## TaS2 (Fmm2), initial structure Fmm2
PET-OMat-S (machine-learned potential) results
remark: doubtful: it includes the strain energy of another functional's geometry
formation energy from the elements: -1.05 eV/atom
experiment: TaS2 (P63/mmc): formation enthalpy -354 kJ/mol (powder, Kubaschewski's thermochemical tables)

## Ba3RuFe2Se9 (P-3m1)
PBEsol results
average DOS within approximately ±0.4 eV of the Fermi level: 0.978 states/eV per atom
degree of spin polarisation around EF: -29.91 %
maximum spin magnetic moment on a single atom: 2.775 Bohr magnetons

## Au3TaTe4 (P-42m), +2% biaxial strain in the (001) plane, other dimensions held
r²SCAN-L results
average DOS within approximately ±0.2 eV of the Fermi level: 0.092 states/eV per atom

## PbZrO3 (Amm2)
PBEsol results
atomic volume: 14.5 A^3/atom
experiment: volume 14.36 Å³/atom (diffraction)